DFT results

According to PET-OMat-S (machine-learned potential), AuSnSb2 (Cmmm) has a shear modulus (Hill average) of 12.39 GPa, a Young's modulus (Hill average) of 34.52 GPa, a Poisson's ratio (Hill average) of 0.393, a longitudinal speed of sound in a polycrystal of 2.845 km/s, a transverse speed of sound in a polycrystal of 1.193 km/s and an elastic Debye temperature of 134.4 K.
At the PET-OMat-S (machine-learned potential) level, MnCo5Ga2 (I4/mmm, no. 139) shows a shear modulus (Hill average) of 72.89 GPa, a Young's modulus (Hill average) of 189.9 GPa, an elastic constant C11 of 290.8 GPa, an elastic constant C12 of 47.02 GPa, an elastic constant C13 of 139.7 GPa and an elastic constant C33 of 209.8 GPa.
At the PBEsol level, Ti5Cu3 (Im-3m, no. 229) shows a shear modulus (Hill average) of 24.54 GPa, a Young's modulus (Hill average) of 69.45 GPa, an elastic constant C11 of 153.5 GPa, an elastic constant C12 of 126.8 GPa, an elastic constant C44 of 36.87 GPa and a highest zone-centre vibration of the computed cell of 236.9 cm⁻¹.
According to EAM (force field), WPd2Au2 (Cm) has a shear modulus (Hill average) of 33.94 GPa, a Young's modulus (Hill average) of 95.10 GPa, a highest zone-centre vibration of the computed cell of 158.7 cm⁻¹, an energy of mixing from WPd4 and WAu4 in the I4/m structure of -23.84 meV/atom, a Poisson's ratio (Hill average) of 0.401 and a longitudinal speed of sound in a polycrystal of 3.589 km/s.
According to PET-OMat-S (machine-learned potential), BaEuH2Cl2 (Imma, no. 74) has a shear modulus (Hill average) of 19.47 GPa, a Young's modulus (Hill average) of 49.37 GPa, a highest zone-centre vibration of the computed cell of 914.4 cm⁻¹, an energy of mixing from EuHCl and BaHCl in the P4/nmm structure of 24.66 meV/atom, a Poisson's ratio (Hill average) of 0.268 and a longitudinal speed of sound in a polycrystal of 3.631 km/s.
At the rVV10 level, AuAsTe (Pca2_1, no. 29) shows a shear modulus (Hill average) of 16.17 GPa, a Young's modulus (Hill average) of 42.66 GPa and a Poisson's ratio (Hill average) of 0.319.
According to PET-MAD-S 1.6 (machine-learned potential), V2W3Sn (Cmmm, no. 65) has a shear modulus (Hill average) of 75.91 GPa, a Young's modulus (Hill average) of 203.8 GPa, a highest zone-centre vibration of the computed cell of 283.5 cm⁻¹, an energy of mixing from V5Sn and W5Sn in the Cmmm structure of 25.61 meV/atom, a Poisson's ratio (Hill average) of 0.342 and a longitudinal speed of sound in a polycrystal of 4.822 km/s.
At the MACE-MPA-0 (machine-learned potential) level, BaCa2ZnSe4 (Cmcm, no. 63) shows a shear modulus (Hill average) of 22.63 GPa, a Young's modulus (Hill average) of 57.86 GPa and a Poisson's ratio (Hill average) of 0.279.
According to SevenNet-0+D3(BJ) (machine-learned potential), HfSnS4 (P2_1/m, no. 11) has a shear modulus (Hill average) of 21.68 GPa, a Young's modulus (Hill average) of 54.87 GPa and a Poisson's ratio (Hill average) of 0.265.
According to SevenNet-l3i5 (machine-learned potential), Ti4GaN2 (Cmcm) has a shear modulus (Hill average) of 77.90 GPa, a Young's modulus (Hill average) of 202.0 GPa and a Poisson's ratio (Hill average) of 0.296.
At the PET-MAD-S 1.6 (machine-learned potential) level, LaZrAs (P4/nmm, no. 129) shows a shear modulus (Hill average) of 30.52 GPa, a Young's modulus (Hill average) of 78.75 GPa, an elastic constant C11 of 103.7 GPa, an elastic constant C12 of 73.89 GPa, an elastic constant C13 of 35.18 GPa and an elastic constant C33 of 84.12 GPa.
According to PET-OMat-S (machine-learned potential), CrGe2 (Pnma, no. 62) has a shear modulus (Hill average) of 98.32 GPa, a Young's modulus (Hill average) of 243.2 GPa, a Poisson's ratio (Hill average) of 0.237, a longitudinal speed of sound in a polycrystal of 6.157 km/s, a transverse speed of sound in a polycrystal of 3.615 km/s and an elastic Debye temperature of 489.1 K.
At the PBEsol level, HgZn3Se4 (Cm, no. 8) shows a shear modulus (Hill average) of 23.81 GPa, a Young's modulus (Hill average) of 63.18 GPa and a Poisson's ratio (Hill average) of 0.327.
According to PET-OMat-S (machine-learned potential), MnFe4 (I4/mmm, no. 139) has a shear modulus (Hill average) of 81.60 GPa, a Young's modulus (Hill average) of 210.2 GPa, an elastic constant C11 of 232.1 GPa, an elastic constant C12 of 131.7 GPa, an elastic constant C13 of 131.2 GPa and an elastic constant C33 of 235.2 GPa.
According to PBEsol, yttrium orthovanadate (I4_1/amd, no. 141) has a shear modulus (Hill average) of 50.69 GPa, a Young's modulus (Hill average) of 135.5 GPa, an elastic constant C11 of 248.0 GPa, an elastic constant C12 of 50.60 GPa, an elastic constant C13 of 87.21 GPa and an elastic constant C33 of 316.1 GPa. As measured, it has a Young's modulus of 133 GPa, a C11 of 244.5 GPa (zircon, 300 K, ultrasonic), a C12 of 48.9 GPa, a C13 of 81.2 GPa and a C33 of 313.7 GPa (zircon, 300 K, ultrasonic).
According to SevenNet-l3i5+D3(BJ) (machine-learned potential), In3GaSe3S (Pm, no. 6) has a shear modulus (Hill average) of 12.27 GPa, a Young's modulus (Hill average) of 32.32 GPa and a Poisson's ratio (Hill average) of 0.317.
At the PET-MAD-S 1.6 (machine-learned potential) level, Cu2HfSeS2 (P2_1/m, no. 11) shows a shear modulus (Hill average) of 24.08 GPa, a Young's modulus (Hill average) of 62.45 GPa, a highest zone-centre vibration of the computed cell of 343.2 cm⁻¹, an energy of mixing from Cu2HfS3 and Cu2HfSe3 in the P21/m structure of 5.052 meV/atom, a Poisson's ratio (Hill average) of 0.297 and a longitudinal speed of sound in a polycrystal of 3.684 km/s.
According to SevenNet-0 (machine-learned potential), Sc3Rh2Pt (P4/mmm, no. 123) has a shear modulus (Hill average) of 19.34 GPa, a Young's modulus (Hill average) of 55.71 GPa, an elastic constant C11 of 172.5 GPa, an elastic constant C12 of 146.8 GPa, an elastic constant C13 of 147.4 GPa and an elastic constant C33 of 168.7 GPa.
At the PET-OMat-S+D3(BJ) (machine-learned potential) level, Na2TeI6 (R-3, no. 148) shows a shear modulus (Hill average) of 6.52 GPa, a Young's modulus (Hill average) of 16.54 GPa, an elastic constant C11 of 21.68 GPa, an elastic constant C12 of 7.22 GPa, an elastic constant C13 of 7.82 GPa and an elastic constant C33 of 18.60 GPa.
According to MEAM (force field), Cr2Fe5 (I4/mmm, no. 139) has a shear modulus (Hill average) of 86.39 GPa, a Young's modulus (Hill average) of 222.8 GPa, an elastic constant C11 of 272.0 GPa, an elastic constant C12 of 122.0 GPa, an elastic constant C13 of 140.8 GPa and an elastic constant C33 of 239.3 GPa.
At the PBEsol level, AgGaSeSO8 (Cm, no. 8) (remark: doubtful: the cell is unstable against strain in DFT) shows a shear modulus (Hill average) of 20.77 GPa, a Young's modulus (Hill average) of 53.97 GPa, a Poisson's ratio (Hill average) of 0.299, a longitudinal speed of sound in a polycrystal of 4.032 km/s, a transverse speed of sound in a polycrystal of 2.158 km/s and an elastic Debye temperature of 305.8 K.
According to PET-OMat-S (machine-learned potential), W2Cr2CN3 (P-6m2, no. 187) has a shear modulus (Hill average) of 189.9 GPa, a Young's modulus (Hill average) of 479.2 GPa, an elastic constant C11 of 600.2 GPa, an elastic constant C12 of 174.8 GPa, an elastic constant C13 of 183.5 GPa and an elastic constant C33 of 748.9 GPa.
At the PET-OMAD-S (machine-learned potential) level, Pt8CuAg3Ga4 (Immm) shows a shear modulus (Hill average) of 44.31 GPa, a Young's modulus (Hill average) of 123.3 GPa, a highest zone-centre vibration of the computed cell of 216.8 cm⁻¹, an energy of mixing from Pt2CuGa and Pt2AgGa in the I4/mmm structure of 0.672 meV/atom, a Poisson's ratio (Hill average) of 0.392 and a longitudinal speed of sound in a polycrystal of 3.988 km/s.
According to EAM (force field), WCo4Al (P-3m1, no. 164) has a shear modulus (Hill average) of 57.90 GPa, a Young's modulus (Hill average) of 155.4 GPa, an elastic constant C11 of 264.5 GPa, an elastic constant C12 of 127.8 GPa, an elastic constant C13 of 110.5 GPa and an elastic constant C33 of 248.8 GPa.